At the r2SCAN level, BiCaSbZn [I4/mmm] shows a length of lattice vector a of 4.426 Å, a c of 22.00 Å, a D_calc of 6.721 g/cm3, a ⟨d_NN⟩ of 3.011 Å, a minimum distance from Sb to its nearest neighbors of 2.779 Å and a maximum distance from Sb to its first-shell neighbors of 2.779 Å. According to r2SCAN, AgCu3In [P-1] (remark: doubtful: it includes the strain energy of another functional's geometry) has a ΔE_f of 0.04 eV per atom. According to r2SCAN, AlMn [Pm-3m] (remark: doubtful) has an atomic volume of 13.9 Å^3/atom. At the r2SCAN level, Cu2S2Se2TiZn [Fmm2] shows a D_calc of 4.726 g/cm3, a ⟨d_NN⟩ of 2.320 Å, a length of lattice vector a of 7.745 Å, a unit-cell edge length b of 7.768 Å, a c of 10.80 Å and an average nearest-neighbor distance at the 4-coordinate Ti site of 2.359 Å. At the MACE-MPA-0 (machine-learned potential) level, Rh21B6Sn2 [Fm-3m] shows a ΔE_f of -0.27 eV per atom. At the HSE06 level, Au4Ti [I4/m] (+2% biaxial strain in (001), no Poisson relaxation) shows a calculated bandgap energy of 0.00 eV. At the PBEsol level, CoAu5 [P4/mmm] (remark: without LO-TO splitting) shows a highest phonon wavenumber at q = 0 (without LO–TO splitting) of 212 cm⁻¹. At the WC level, CoPdPt2 [P4/mmm] shows a DOS within ~0.2 eV of E_F of 1.079 states/eV per atom, a ⟨v_F⟩ of 3.809 10⁵ m/s, a spin polarisation near the Fermi level of -23.57 %, a largest atomic spin magnetic moment of 1.941 Bohr magnetons and a M_orb for the most magnetic atomic species of 0.058 Bohr magnetons. According to PBEsol+D3(BJ), S2Se [P63/mmc] (remark: doubtful: it relaxed to a cell whose proportions differ from the given one's by over 8%) has a ΔE_f of 0.29 eV per atom. According to r2SCAN, PbSiGe6 [I-4] (-1.5% biaxial strain in the (110) plane) has a length of lattice vector a of 5.774 Å, a c of 11.41 Å, a D_calc of 5.859 g/cm3, a ⟨d_NN⟩ of 2.451 Å, a minimum distance from Ge to its nearest neighbors of 2.406 Å and a maximum distance from Ge to its first-shell neighbors of 2.662 Å. According to PET-OMat-S (machine-learned potential), cubic AgO3Ta has a bulk elastic modulus of 202 GPa. According to r2SCAN, beta-CdO4U has an atomic volume of 14.3 Å^3/atom. When it is measured, the volume is 14.09 Å³/atom (diffraction).